Relaxed structures from a DFT study of Zn on Ti's site in BaTiO3 (R3m)

They can include metastable forms and reference structures, such as a clean host or a free molecule. Learned potentials proposed many of the starting structures, and made any amorphous part.

A periodic cell (Ba12O36Ti11Zn, charge -2), relaxed in r2SCAN with forces of up to 0.11 eV/Å left:
60
Lattice="-5.6797 6.5584 -4.6628 2.8399 8.198 4.6628 5.6797 6.5584 -4.6628" pbc="T T T"
Ba 0.002 13.121 -9.272
Ba -0.001 9.876 -6.963
O 1.512 12.243 -7.004
O -2.848 9.797 -6.92
O 2.85 9.797 -6.921
O 1.453 17.249 -6.926
Zn 0.003 13.123 -5.795
Ba -2.818 11.477 -4.657
O -2.824 6.538 -4.604
O 2.829 6.532 -4.601
Ba 0.004 6.55 -4.635
O -1.407 9.008 -4.563
O 1.414 9.005 -4.568
O 4.269 9.053 -4.604
Ba 2.826 11.479 -4.645
O 4.241 13.973 -4.569
O 2.845 16.406 -4.567
O 1.395 18.846 -4.608
O 0.007 11.378 -4.52
O 1.483 13.99 -4.535
Ti 2.843 14.767 -3.554
Ti 2.905 4.953 -3.521
Ti 0.012 9.813 -3.528
Ti 5.667 9.777 -3.506
Ba -0.002 3.286 -2.323
O 4.173 5.681 -2.341
O -1.387 5.753 -2.256
O 1.392 5.752 -2.255
Ba -2.86 8.182 -2.313
Ba 2.86 8.196 -2.305
O 5.675 8.306 -2.343
O 4.237 10.695 -2.263
Ba 0.001 13.107 -2.324
Ba 5.675 13.109 -2.313
O 0.005 8.173 -2.228
O -1.448 10.654 -2.24
O 1.447 10.656 -2.235
O -2.836 13.102 -2.221
O 2.839 13.117 -2.245
O -1.401 15.59 -2.22
O 1.407 15.609 -2.238
O 4.283 15.605 -2.236
Ti 0 6.504 -1.199
Ti -2.841 11.473 -1.224
Ti 2.842 11.521 -1.176
Ti 0.002 16.397 -1.222
Ti 5.68 16.401 -1.223
Ba 0.014 9.844 0.006
Ba 5.673 9.836 -0.002
O 1.408 2.501 0.059
O -0.001 4.961 0.052
O 1.44 7.398 0.103
O 4.2 7.413 0.136
O 2.841 9.813 0.105
O -1.391 12.294 0.055
O 1.43 12.293 0.058
O 4.25 12.282 0.062
Ti 2.839 8.193 1.112
Ti -0.063 13.151 1.139
O 1.398 9.026 2.445

A periodic cell (Ba12O36Ti11Zn), relaxed in r2SCAN with forces of up to 0.24 eV/Å left:
60
Lattice="-5.6797 6.5584 -4.6628 2.8399 8.198 4.6628 5.6797 6.5584 -4.6628" pbc="T T T"
O -0.003 12.24 -7.069
O 1.489 12.246 -6.962
O 2.838 9.765 -6.925
O -2.787 9.929 -6.895
O 1.432 17.277 -6.92
Zn -0.056 13.293 -5.486
Ba 2.79 11.483 -4.654
O -2.842 6.549 -4.627
Ba -0.025 6.573 -4.641
O -1.446 9.005 -4.555
O 1.392 8.993 -4.571
O 4.235 9.049 -4.615
O 4.216 13.95 -4.576
O 2.895 6.492 -4.46
O 1.464 13.995 -4.499
O 2.83 16.384 -4.544
O -0.045 11.393 -4.449
Ti -0.049 9.815 -3.538
Ti 5.647 9.769 -3.509
Ti 2.846 14.754 -3.54
Ba -0.034 3.28 -2.289
O -1.461 5.737 -2.272
Ba -2.896 8.186 -2.294
Ba 2.819 8.196 -2.312
O 5.637 8.395 -2.309
O 4.188 10.714 -2.272
Ba -0.04 13.124 -2.306
Ba 5.66 13.108 -2.346
O -1.387 15.661 -2.271
Ba 2.856 17.929 -2.285
O 1.445 5.748 -2.242
O -0.026 8.152 -2.239
O 1.416 10.623 -2.23
O -1.485 10.65 -2.207
O -2.857 13.105 -2.216
O 2.799 13.098 -2.228
O 4.284 15.535 -2.199
O 1.383 15.62 -2.227
Ti 2.78 11.46 -1.273
Ti -0.03 6.512 -1.195
Ti -2.878 11.485 -1.216
Ti -0.006 16.395 -1.212
Ti 5.666 16.426 -1.21
O -0.035 4.977 0.032
Ba -0.05 9.821 0.002
Ba 5.661 9.826 0.009
O 1.389 2.508 0.056
Ba 2.798 4.917 0.062
O 1.378 7.413 0.089
O 4.098 7.407 0.116
O 2.795 9.837 0.093
O -1.41 12.322 0.087
O 1.392 12.295 0.057
O 4.22 12.278 0.061
O 7.041 12.289 0.108
Ti 5.543 12.999 1.031
Ti 0.011 13.103 1.028
Ti 2.747 8.235 1.096
O 1.38 9.017 2.415
Ba 2.838 8.251 4.574

A periodic cell (Ba12O36Ti11Zn, charge +2), relaxed in r2SCAN with forces of up to 0.31 eV/Å left:
60
Lattice="-5.6797 6.5584 -4.6628 2.8399 8.198 4.6628 5.6797 6.5584 -4.6628" pbc="T T T"
Ba 0.002 13.124 -9.296
O -2.855 9.791 -6.954
Ba -0.026 9.872 -6.952
O 1.511 12.202 -6.981
O 2.876 9.795 -6.908
O 1.466 17.243 -6.926
Zn 0.164 13.22 -6.072
Ti 2.714 8.283 -5.773
O -2.805 6.547 -4.569
Ba -0.013 6.548 -4.631
O 2.804 6.539 -4.611
O 4.25 9.033 -4.603
O -1.365 9.113 -4.586
O 1.406 9.086 -4.617
Ba 2.798 11.516 -4.615
O -1.191 13.45 -4.557
O 1.563 14.032 -4.574
O 4.299 13.98 -4.578
Ba 0.001 16.369 -4.642
O 2.894 16.432 -4.582
O 1.409 18.831 -4.648
O -0.477 12.152 -4.514
Ti 2.86 14.769 -3.555
Ti 2.894 4.978 -3.483
Ti 5.634 9.769 -3.528
Ti -0.04 9.684 -3.277
O 4.186 5.685 -2.423
O 5.663 8.308 -2.357
O 1.37 10.653 -2.351
O 1.377 5.743 -2.271
Ba -2.848 8.187 -2.327
O 0.008 8.2 -2.259
Ba 2.861 8.17 -2.258
O -1.405 10.641 -2.267
O 4.223 10.674 -2.295
Ba 5.66 13.112 -2.29
O -1.369 15.544 -2.266
O -1.377 5.754 -2.241
O -2.784 13.098 -2.247
Ba 0.079 13.149 -2.18
O 2.868 13.104 -2.249
O 1.431 15.623 -2.235
O 4.306 15.621 -2.227
Ti -2.894 11.477 -1.181
Ti 2.91 11.535 -1.175
Ti 0.001 16.404 -1.234
Ti -0.022 6.43 -1.137
O 1.381 2.471 0.041
Ba 2.721 4.845 -0.001
O -0.055 4.944 0.043
O 4.216 12.238 0.013
O 1.492 7.349 0.1
O 2.932 9.661 0.066
Ba 0.015 9.85 0.075
O -1.368 12.304 0.075
O 1.45 12.252 0.07
Ti -0.03 13.128 1.152
Ti 2.684 8.229 1.291
Ba 2.846 11.458 2.328
O 1.456 8.987 2.388

A periodic cell (Ba12O36Ti11Zn, charge +1, atomic moments summing to 0.9 μB), relaxed in r2SCAN with forces of up to 0.48 eV/Å left:
60
Lattice="-5.6797 6.5584 -4.6628 2.8399 8.198 4.6628 5.6797 6.5584 -4.6628" pbc="T T T"
O 0.209 12.319 -7.03
O 2.804 9.823 -6.914
O -2.806 9.916 -6.89
O 1.573 12.243 -6.897
O 1.413 17.259 -6.883
Ti 2.797 8.241 -5.859
Zn -0.066 13.318 -5.404
O -2.869 6.533 -4.579
Ba -0.023 6.586 -4.632
O -1.447 9.01 -4.557
O 1.386 9.012 -4.587
O 4.239 9.045 -4.611
Ba 2.831 11.467 -4.606
O 4.217 13.953 -4.575
O 2.877 6.513 -4.482
O -0.063 11.394 -4.507
O 1.48 13.989 -4.496
O 2.823 16.388 -4.543
O 1.38 18.886 -4.504
Ti -0.058 9.82 -3.54
Ti 5.641 9.757 -3.505
Ti 2.854 14.75 -3.532
Ba -0.038 3.287 -2.284
O -1.439 5.738 -2.268
Ba -2.869 8.217 -2.295
Ba 2.793 8.209 -2.319
O 5.616 8.316 -2.319
O 4.205 10.688 -2.268
Ba -0.053 13.125 -2.303
Ba 5.653 13.111 -2.337
O -1.401 15.651 -2.252
Ba 2.813 17.904 -2.3
O 1.463 5.748 -2.24
O -0.029 8.161 -2.241
O 1.411 10.645 -2.248
O -1.488 10.663 -2.206
O -2.879 13.104 -2.211
O 2.814 13.093 -2.226
O 1.367 15.607 -2.205
O 4.266 15.568 -2.204
Ti 2.785 11.443 -1.274
Ti -0.039 6.508 -1.197
Ti -2.885 11.484 -1.202
Ti -0.024 16.408 -1.205
O -0.028 4.966 0.042
Ba -0.051 9.81 -0.001
Ba 5.652 9.835 0.019
O 1.412 12.286 0.037
O 1.382 2.493 0.072
Ba 2.774 4.909 0.083
O 1.375 7.411 0.091
O 4.077 7.408 0.12
O 2.792 9.843 0.087
O -1.405 12.329 0.111
O 4.223 12.278 0.059
Ti 5.515 13.022 1.033
Ti 0.063 13.062 0.999
Ti 2.725 8.241 1.094
O 1.354 9.05 2.406
Ba 2.8 8.249 4.525

A periodic cell (Ba12O36Ti11Zn, charge +1, atomic moments summing to 0.9 μB), relaxed in r2SCAN with forces of up to 0.42 eV/Å left:
60
Lattice="-5.6797 6.5584 -4.6628 2.8399 8.198 4.6628 5.6797 6.5584 -4.6628" pbc="T T T"
O -0.692 12.256 -7.016
O 0.757 12.252 -7.008
O -2.795 9.881 -6.909
O 2.796 9.853 -6.909
O 1.453 17.28 -6.911
Zn -0.003 13.352 -5.491
Ba -0.005 6.578 -4.63
O -1.422 9.003 -4.562
O 1.415 8.994 -4.583
O 4.261 9.045 -4.62
Ba -2.835 11.477 -4.615
Ba 2.823 11.466 -4.644
O 4.252 13.942 -4.577
Ba 0.017 16.403 -4.641
O 1.401 18.865 -4.552
O -2.884 6.515 -4.525
O 2.884 6.513 -4.531
O -0.006 11.391 -4.459
O 1.515 13.959 -4.529
O 2.841 16.362 -4.541
Ti -0.02 9.82 -3.538
Ti 5.69 9.768 -3.504
Ti 2.892 14.75 -3.528
Ba -0.003 3.287 -2.28
O -1.493 5.735 -2.25
O 1.484 5.739 -2.259
Ba -2.852 8.209 -2.308
Ba 2.848 8.185 -2.328
O 5.675 8.373 -2.307
O 4.224 10.707 -2.288
Ba -0.017 13.127 -2.302
Ba 5.692 13.115 -2.344
O -1.385 15.64 -2.252
Ba 2.838 17.891 -2.291
O -0.004 8.136 -2.234
O 1.448 10.625 -2.233
O -1.458 10.652 -2.203
O -2.835 13.115 -2.225
O 2.83 13.09 -2.227
O 1.379 15.578 -2.207
O 4.291 15.554 -2.221
Ti 2.835 11.433 -1.294
Ti -0.008 6.515 -1.18
Ti -2.844 11.499 -1.211
Ti 0 16.416 -1.213
Ti 5.677 16.428 -1.191
O 0.001 4.973 0.026
Ba -0.019 9.808 -0.002
O 1.414 2.505 0.058
O 1.427 7.407 0.08
O 4.155 7.425 0.119
O 2.836 9.847 0.084
O -1.403 12.309 0.113
O 1.41 12.297 0.058
O 4.261 12.285 0.06
Ti 0.107 13.042 1.032
Ti 5.561 13.037 1.032
Ti 2.782 8.245 1.102
O 1.387 9.062 2.394
Ba 2.839 8.253 4.563

A periodic cell (Ba26O78Ti25Zn), relaxed in r2SCAN with forces of up to 0.12 eV/Å left:
130
Lattice="-2.8399 11.4772 -4.6628 -8.5196 -1.6396 -9.3255 -5.6797 6.5584 9.3255" pbc="T T T"
O -11.41 8.952 -11.716
O -9.893 4.071 -11.574
O -9.913 8.957 -11.637
Zn -11.38 10.067 -10.165
O -8.5 3.308 -9.261
Ba -8.554 8.187 -9.329
O -9.963 5.74 -9.229
O -12.918 10.692 -9.195
O -9.857 10.725 -9.154
O -7.103 10.676 -9.224
O -14.227 13.112 -9.217
O -11.383 8.128 -9.099
Ti -8.509 1.576 -8.203
Ti -11.366 6.541 -8.223
Ti -8.483 11.504 -8.205
O -8.526 0.207 -6.96
Ba -8.513 4.903 -7.003
Ba -5.681 9.837 -7.012
O -9.99 2.524 -6.908
O -7.047 2.519 -6.909
O -11.385 4.896 -6.873
O -5.658 4.908 -6.896
O -9.92 7.361 -6.882
O -7.125 7.384 -6.904
Ba -11.366 9.84 -6.944
O -8.515 9.799 -6.886
O -12.752 12.319 -6.897
O -9.943 12.325 -6.877
Ti -11.371 3.287 -5.908
Ti -5.671 3.277 -5.908
Ti -8.547 8.172 -5.932
Ti -11.355 13.12 -5.911
Ba -8.517 1.683 -4.653
Ba -5.67 6.518 -4.664
Ba -8.523 11.488 -4.651
O -5.654 1.636 -4.555
O -9.913 4.119 -4.559
O -7.118 4.116 -4.559
O -4.227 4.113 -4.563
O -8.508 6.536 -4.563
Ba -11.362 6.556 -4.645
O -12.748 9.03 -4.557
O -9.955 9.023 -4.569
O -7.11 9.004 -4.593
O -4.297 9.009 -4.551
O -11.343 11.445 -4.562
Ba -14.188 11.462 -4.648
O -15.586 13.936 -4.588
O -12.771 13.927 -4.591
O -9.906 13.952 -4.556
O -5.619 11.418 -4.466
Ti -8.524 4.931 -3.576
Ti -2.823 4.9 -3.582
Ti -5.786 9.728 -3.639
Ti -11.353 9.826 -3.566
Ti -14.175 14.71 -3.629
Ba -11.358 3.29 -2.339
Ba -5.677 3.289 -2.323
O -12.73 5.76 -2.264
Ba -2.786 8.07 -2.305
Ba -14.181 8.199 -2.312
Ba -8.525 8.19 -2.304
O -14.165 13.052 -2.254
Ba -11.357 13.106 -2.324
Ba -5.66 13.153 -2.317
O -4.226 0.819 -2.197
O -2.852 3.246 -2.241
O -8.506 3.263 -2.232
O -9.935 5.758 -2.242
O -7.052 5.793 -2.231
O -4.287 5.752 -2.226
O -11.328 8.174 -2.241
O -5.62 8.258 -2.223
O -12.757 10.651 -2.238
O -9.853 10.666 -2.237
O -7.003 10.67 -2.203
O -8.495 13.081 -2.234
O -12.819 15.592 -2.234
Ti -2.818 1.665 -1.234
Ti -11.35 6.555 -1.242
Ti -5.658 6.562 -1.219
Ti -14.173 11.421 -1.22
Ti -8.488 11.484 -1.229
Ba -14.179 4.955 -0.086
Ba -8.513 4.922 0
Ba -2.815 4.916 0.013
Ba -11.352 9.834 0.006
Ba -8.544 14.765 0
O -4.275 2.471 0.106
O -1.416 2.489 0.055
O -11.328 4.875 0.057
O -5.68 4.896 0.09
O -12.775 7.397 0.056
O -9.912 7.389 0.099
O -7.119 7.396 0.1
O -4.263 7.366 0.101
O -8.504 9.81 0.101
Ba -5.674 9.827 0.072
O -12.745 12.317 0.094
O -9.959 12.312 0.085
O -7.12 12.321 0.115
O -11.372 14.733 0.093
Ti -5.673 3.28 1.087
Ti -8.526 8.196 1.095
Ti -11.363 13.11 1.082
Ti -5.736 13.15 1.118
Ba -11.401 6.547 2.338
Ba -5.694 6.548 2.342
Ba -8.526 11.475 2.34
O -7.152 4.106 2.425
O -4.251 4.101 2.428
O -8.537 6.524 2.423
O -9.954 9.026 2.425
O -7.078 9.025 2.427
O -9.915 13.959 2.431
O -7.128 13.952 2.437
O -8.526 16.368 2.427
O -4.303 9.012 2.468
O -5.696 11.449 2.454
Ti -8.554 4.914 3.416
Ti -5.686 9.829 3.432
Ti -8.532 14.761 3.428
Ba -8.52 8.192 4.662
O -7.082 5.752 4.753
O -4.296 5.754 4.761
O -5.694 8.174 4.769
O -7.12 10.651 4.767
O -8.511 13.074 4.756
Ti -5.687 6.557 5.734
O -7.134 7.391 7.084

A periodic cell (Ba26O78Ti25Zn), relaxed in r2SCAN with forces of up to 0.11 eV/Å left:
130
Lattice="-2.8399 11.4772 -4.6628 -8.5196 -1.6396 -9.3255 -5.6797 6.5584 9.3255" pbc="T T T"
O -9.902 9.07 -11.664
O -9.931 4.139 -11.56
Zn -11.395 9.69 -10.345
O -8.524 3.335 -9.276
Ba -8.548 8.22 -9.305
O -9.958 5.735 -9.22
O -11.372 8.084 -9.155
O -12.848 10.686 -9.187
O -9.907 10.734 -9.24
O -7.121 10.686 -9.218
O -14.204 13.113 -9.213
Ti -8.472 1.702 -8.447
Ti -11.332 6.526 -8.189
Ti -8.562 11.501 -8.222
O -7.01 2.527 -6.959
Ba -8.515 4.925 -6.958
Ba -11.357 9.839 -6.972
Ba -5.714 9.842 -6.963
O -9.721 2.099 -6.889
O -11.272 4.758 -6.883
O -5.674 4.933 -6.892
O -12.813 7.355 -6.859
O -9.934 7.357 -6.871
O -7.139 7.381 -6.903
O -8.541 9.807 -6.909
O -12.762 12.316 -6.877
O -9.941 12.314 -6.879
O -9.012 0.758 -6.81
Ti -5.694 3.289 -5.919
Ti -8.491 8.224 -5.867
Ti -11.419 13.148 -5.829
Ti -11.537 3.312 -5.682
Ba -14.21 11.504 -4.65
Ba -8.536 11.473 -4.658
O -5.674 1.647 -4.569
O -9.912 4.078 -4.553
O -7.123 4.122 -4.562
O -4.235 4.149 -4.551
O -8.531 6.517 -4.553
Ba -11.361 6.568 -4.645
Ba -5.693 6.582 -4.643
O -12.766 9.039 -4.57
O -9.985 9.029 -4.558
O -7.136 9.01 -4.597
O -4.306 9.033 -4.577
O -11.357 11.451 -4.556
O -5.701 11.469 -4.598
Ba -2.866 11.465 -4.635
O -12.755 13.933 -4.58
O -15.598 13.964 -4.572
Ba -8.49 1.68 -4.484
O -9.897 13.955 -4.539
Ti -8.518 4.927 -3.559
Ti -2.857 4.945 -3.574
Ti -11.367 9.847 -3.566
Ti -5.621 9.895 -3.529
Ti -14.294 14.825 -3.505
Ba -14.21 8.228 -2.392
Ba -11.372 3.279 -2.265
Ba -5.701 3.295 -2.315
Ba -8.514 8.205 -2.331
Ba -2.857 8.234 -2.301
O -4.346 10.664 -2.332
Ba -11.381 13.134 -2.317
Ba -5.781 13.069 -2.304
O -4.225 0.857 -2.232
O -8.513 3.266 -2.2
O -2.852 3.26 -2.239
O -12.757 5.751 -2.235
O -9.959 5.755 -2.244
O -7.082 5.75 -2.217
O -4.283 5.759 -2.207
O -11.376 8.176 -2.225
O -5.693 8.165 -2.219
O -12.817 10.693 -2.242
O -9.942 10.672 -2.23
O -7.169 10.666 -2.234
O -14.212 13.125 -2.235
O -8.546 13.092 -2.222
O -12.746 15.606 -2.226
Ti -11.35 6.543 -1.256
Ti -14.219 11.513 -1.257
Ti -2.915 1.691 -1.206
Ti -5.679 6.577 -1.221
Ti -8.546 11.474 -1.232
O -1.353 2.496 -0.028
Ba -8.531 4.925 0.026
Ba -2.873 4.934 0.025
Ba -5.678 9.834 0.011
Ba -11.335 9.865 -0.006
Ba -8.569 14.741 0.042
O -4.256 2.473 0.09
O -11.332 4.906 0.071
O -5.681 4.879 0.128
O -12.766 7.339 0.106
O -9.918 7.403 0.105
O -7.127 7.396 0.114
O -4.251 7.354 0.135
O -8.526 9.82 0.1
O -12.768 12.33 0.099
O -9.981 12.314 0.103
O -7.1 12.319 0.106
O -11.375 14.748 0.106
Ti -5.71 3.294 1.125
Ti -8.534 8.204 1.096
Ti -11.387 13.116 1.104
Ti -5.68 13.101 1.099
Ba -8.53 11.487 2.344
O -7.113 4.122 2.447
O -8.536 6.545 2.445
Ba -11.359 6.573 2.371
Ba -5.708 6.569 2.361
O -7.077 9.04 2.436
O -9.941 9.054 2.432
O -5.687 11.456 2.434
O -9.926 13.971 2.431
O -7.146 13.964 2.446
O -8.524 16.4 2.443
O -4.21 4.079 2.458
Ti -8.549 4.924 3.446
Ti -5.683 9.842 3.418
Ti -8.537 14.756 3.428
O -4.252 5.725 4.735
Ba -8.554 8.223 4.668
O -7.069 5.758 4.777
O -5.687 8.165 4.779
O -7.134 10.689 4.766
O -8.534 13.124 4.771
Ti -5.818 6.624 5.863
O -7.103 7.378 7.054

A periodic cell (Ba12O36Ti11Zn, charge -2), relaxed in r2SCAN with forces of up to 0.20 eV/Å left:
60
Lattice="-5.6797 6.5584 -4.6628 2.8399 8.198 4.6628 5.6797 6.5584 -4.6628" pbc="T T T"
Ba -0.011 13.15 -9.246
O 2.844 9.818 -6.967
O 1.483 12.247 -7.034
Ba 0.008 9.859 -6.906
Ti 2.841 8.246 -5.788
Zn -0.004 13.143 -5.759
Ti -2.844 8.275 -5.722
O -4.222 9.007 -4.657
O 4.231 9.017 -4.664
O 1.438 18.813 -4.655
O 2.836 6.512 -4.618
Ba 0.011 6.585 -4.6
O -1.457 8.973 -4.636
O 1.446 8.977 -4.63
O 0 11.368 -4.556
Ba -2.821 11.512 -4.596
Ba 2.811 11.508 -4.602
O 1.505 13.99 -4.561
Ba -0.008 16.375 -4.595
O 2.845 16.424 -4.635
Ti -2.838 5.005 -3.399
Ti 2.838 4.995 -3.393
Ti 0.015 9.903 -3.401
Ti 5.662 9.872 -3.37
Ti 2.773 14.751 -3.392
O 4.195 5.674 -2.354
O 5.675 8.293 -2.377
Ba 0.006 3.289 -2.258
O -1.442 5.708 -2.338
O 1.437 5.696 -2.324
O 0.002 8.15 -2.287
Ba 2.859 8.205 -2.26
O -1.408 10.617 -2.304
O 1.407 10.619 -2.297
O 4.267 10.663 -2.333
O 7.083 10.665 -2.334
Ba 0.002 13.127 -2.295
O 2.849 13.126 -2.291
Ba 5.675 13.143 -2.26
O 1.45 15.568 -2.296
O 4.264 15.577 -2.295
O 0.003 17.984 -2.298
Ba -2.859 8.21 -2.239
Ti 0.001 6.616 -1.038
Ti -2.841 11.501 -1.029
Ti 2.838 11.502 -1.026
O -0.006 4.933 -0.004
O -1.384 7.361 0.018
O 1.382 7.363 0.018
O 2.82 9.86 0.028
O -1.44 12.275 -0.014
O 1.442 12.272 -0.007
O 4.233 12.252 0.004
O 0.001 14.731 0.014
O 4.167 7.428 0.107
Ba -0.009 9.842 0.08
Ti 2.905 8.194 1.267
O 2.825 6.569 2.373
O 1.405 9.014 2.378
O 4.225 9.005 2.375

A periodic cell (Ba26O78Ti25Zn, charge -2), relaxed in r2SCAN with forces of up to 0.10 eV/Å left:
130
Lattice="-2.8399 11.4772 -4.6628 -8.5196 -1.6396 -9.3255 -5.6797 6.5584 9.3255" pbc="T T T"
Ba -11.352 9.869 -13.745
O -9.838 8.993 -11.486
O -9.924 4.146 -11.379
Zn -11.361 9.869 -10.306
O -8.511 3.331 -9.064
Ba -8.54 8.239 -9.147
O -9.958 5.775 -9.042
O -11.36 8.15 -9.006
O -12.853 10.73 -9.011
O -9.866 10.737 -9.013
O -7.102 10.708 -9.041
O -14.21 13.139 -9.038
Ti -8.514 1.606 -8.013
Ti -11.343 6.591 -8.037
Ti -8.521 11.522 -8.037
O -8.515 0.147 -6.823
Ba -8.516 4.955 -6.804
Ba -11.348 9.873 -6.813
Ba -5.68 9.875 -6.789
O -9.971 2.532 -6.716
O -7.059 2.535 -6.719
O -11.366 4.924 -6.684
O -5.67 4.938 -6.703
O -12.809 7.422 -6.695
O -9.913 7.416 -6.697
O -7.116 7.42 -6.719
O -8.51 9.848 -6.712
O -12.762 12.344 -6.709
O -9.953 12.349 -6.699
Ti -11.355 3.303 -5.709
Ti -5.676 3.31 -5.714
Ti -8.48 8.251 -5.697
Ti -11.394 13.168 -5.694
Ba -8.515 1.649 -4.477
Ba -11.348 6.596 -4.465
Ba -5.677 6.601 -4.461
Ba -14.194 11.523 -4.453
Ba -8.516 11.508 -4.47
O -5.668 1.668 -4.386
O -9.913 4.137 -4.371
O -7.116 4.142 -4.379
O -4.231 4.155 -4.375
O -8.514 6.554 -4.372
O -7.12 9.035 -4.402
O -4.289 9.046 -4.411
O -12.761 9.062 -4.376
O -9.967 9.062 -4.379
O -11.352 11.475 -4.38
O -5.696 11.489 -4.412
O -15.587 13.965 -4.411
O -12.746 13.958 -4.402
O -9.901 13.986 -4.368
Ti -8.515 4.945 -3.382
Ti -2.837 4.957 -3.379
Ti -11.359 9.867 -3.384
Ti -5.62 9.909 -3.352
Ti -14.256 14.813 -3.34
O -4.358 10.63 -2.16
Ba -11.354 3.313 -2.118
O -8.514 3.29 -2.052
Ba -5.682 3.309 -2.135
O -2.842 3.295 -2.05
O -9.951 5.787 -2.051
Ba -14.193 8.233 -2.122
O -11.345 8.204 -2.052
Ba -8.511 8.231 -2.145
O -5.696 8.178 -2.053
Ba -2.832 8.267 -2.125
O -12.792 10.691 -2.052
O -7.155 10.699 -2.055
O -14.176 13.102 -2.056
Ba -5.642 13.128 -2.131
Ba -11.369 13.153 -2.14
O -12.721 15.625 -2.054
O -4.227 0.881 -2.041
O -12.755 5.784 -2.04
O -7.075 5.773 -2.035
O -4.274 5.785 -2.039
O -9.927 10.705 -2.041
O -8.516 13.126 -2.042
Ti -8.519 11.514 -1.053
Ti -2.826 1.674 -1.048
Ti -11.362 6.584 -1.047
Ti -5.665 6.591 -1.049
Ti -14.199 11.473 -1.033
O -11.333 4.929 0.25
Ba -8.523 4.945 0.201
Ba -2.827 4.953 0.202
O -12.781 7.436 0.249
Ba -11.367 9.867 0.198
Ba -5.652 9.88 0.176
Ba -8.519 14.787 0.2
O -4.269 2.507 0.297
O -1.403 2.521 0.252
O -5.676 4.921 0.294
O -9.913 7.426 0.293
O -7.121 7.428 0.29
O -4.243 7.409 0.288
O -8.516 9.844 0.288
O -9.967 12.342 0.288
O -7.095 12.341 0.282
O -12.749 12.353 0.284
O -11.357 14.773 0.288
Ti -5.669 3.309 1.284
Ti -8.518 8.228 1.277
Ti -11.36 13.155 1.279
Ti -5.685 13.152 1.281
Ba -11.39 6.568 2.533
Ba -5.675 6.593 2.525
Ba -8.518 11.511 2.528
O -4.235 4.139 2.627
O -7.107 4.151 2.631
O -8.516 6.572 2.619
O -9.956 9.065 2.618
O -7.075 9.066 2.622
O -5.687 11.486 2.628
O -9.915 13.982 2.61
O -7.132 13.981 2.623
O -8.519 16.413 2.624
Ti -8.523 4.957 3.615
Ti -5.676 9.873 3.611
Ti -8.52 14.798 3.619
Ba -8.521 8.231 4.861
O -7.067 5.789 4.958
O -4.283 5.792 4.962
O -5.68 8.212 4.96
O -7.121 10.705 4.957
O -8.521 13.13 4.956
Ti -5.676 6.593 5.949
O -7.111 7.426 7.287

A periodic cell (Ba12O36Ti11Zn), relaxed in HSE06:
60
Lattice="-5.6797 6.5584 -4.6628 2.8399 8.198 4.6628 5.6797 6.5584 -4.6628" pbc="T T T"
Ba -0.009 9.85 -6.992
O 1.465 12.343 -6.996
O -2.825 9.776 -6.853
O 2.823 9.814 -6.915
Zn -0.041 12.966 -5.683
O 4.339 9.065 -4.701
Ba -2.789 11.489 -4.699
O -2.804 6.522 -4.568
O 2.832 6.515 -4.601
O -4.241 8.977 -4.551
O 1.41 9.01 -4.553
Ba 2.785 11.49 -4.647
O 1.485 13.999 -4.552
O 4.236 13.969 -4.569
O 2.855 16.376 -4.558
O -1.375 9.01 -4.527
O 0.021 11.361 -4.496
Ba 0.039 16.441 -4.521
Ti 5.72 9.881 -3.812
Ti 0.012 9.784 -3.567
Ti 2.858 14.767 -3.617
Ti -2.997 5.021 -3.488
O 4.181 5.725 -2.355
O 1.351 5.751 -2.253
Ba -2.826 8.22 -2.315
Ba 2.766 8.154 -2.335
O -4.126 10.729 -2.305
Ba -0.007 13.114 -2.323
Ba 5.686 13.118 -2.315
O -1.396 5.751 -2.234
O -0.023 8.164 -2.223
O 5.24 8.916 -2.179
O 4.546 10.216 -2.23
O 1.53 10.622 -2.201
O -1.406 10.686 -2.202
O 2.931 12.96 -2.249
O -2.817 13.124 -2.21
O -1.364 15.597 -2.199
O 1.423 15.572 -2.206
O 4.288 15.598 -2.236
Ti -0.024 6.539 -1.288
Ti -2.832 11.482 -1.299
Ti 5.675 16.41 -1.305
Ti 0.023 16.364 -1.245
Ti 2.687 11.554 -1.034
Ba -0.018 9.834 0.001
O 1.451 12.286 0.041
Ba 2.86 14.75 -0.016
O -0.008 4.967 0.059
O 1.457 7.395 0.099
O 4.2 7.4 0.142
O 2.848 9.813 0.119
O 4.275 12.244 0.054
O -1.369 12.341 0.107
O 7.072 12.305 0.076
Ti 2.834 8.173 1.054
Ti 5.772 13.174 1.096
Ba 2.858 11.477 2.27
O 1.366 9.031 2.42
Ba 2.815 8.179 4.629

A periodic cell (Ba12O36Ti11Zn, charge -2), relaxed in HSE06:
60
Lattice="-5.6797 6.5584 -4.6628 2.8399 8.198 4.6628 5.6797 6.5584 -4.6628" pbc="T T T"
Ba 0.002 13.124 -9.286
Ba 0.001 9.88 -6.982
O 1.525 12.237 -7.003
O -2.845 9.777 -6.897
O 2.849 9.778 -6.895
O 1.47 17.26 -6.902
Zn 0.002 13.118 -5.855
Ba -2.826 11.474 -4.684
Ba 2.829 11.483 -4.665
O -2.824 6.526 -4.585
Ba 0.001 6.544 -4.647
O 2.827 6.522 -4.58
O 4.277 9.061 -4.586
O -1.395 9.01 -4.539
O 1.405 9.009 -4.54
O 0.007 11.367 -4.505
O 1.495 13.996 -4.52
O 4.229 13.981 -4.542
O 2.845 16.396 -4.546
Ti 0.013 9.806 -3.572
Ti 5.668 9.765 -3.554
Ti 2.843 14.775 -3.595
O 4.158 5.672 -2.339
Ba -2.862 8.18 -2.333
Ba 2.864 8.195 -2.321
O 5.675 8.329 -2.344
Ba 0.009 13.105 -2.342
Ba 5.674 13.101 -2.332
O -1.372 5.76 -2.227
O 1.374 5.759 -2.23
O 0.004 8.165 -2.2
O -1.458 10.665 -2.218
O 1.456 10.667 -2.211
O 4.218 10.709 -2.237
O -2.83 13.091 -2.202
O 2.835 13.104 -2.22
O -1.388 15.588 -2.2
O 1.397 15.612 -2.218
O 4.289 15.606 -2.213
Ti -2.838 11.475 -1.266
Ti 0.003 16.393 -1.265
Ti 5.678 16.395 -1.266
Ti 0.002 6.506 -1.234
Ti 2.841 11.526 -1.216
Ba 0.016 9.849 -0.015
Ba 5.665 9.841 -0.03
O 1.398 2.507 0.076
O -0.005 4.955 0.078
O 1.451 7.402 0.128
O 2.838 9.797 0.127
O -1.381 12.302 0.076
O 1.422 12.299 0.087
O 4.257 12.29 0.088
O 7.066 12.296 0.074
O 4.19 7.417 0.15
Ti 2.838 8.193 1.076
Ti -0.072 13.155 1.1
Ti 5.755 13.155 1.1
Ba 2.844 11.486 2.318
O 1.389 9.028 2.466
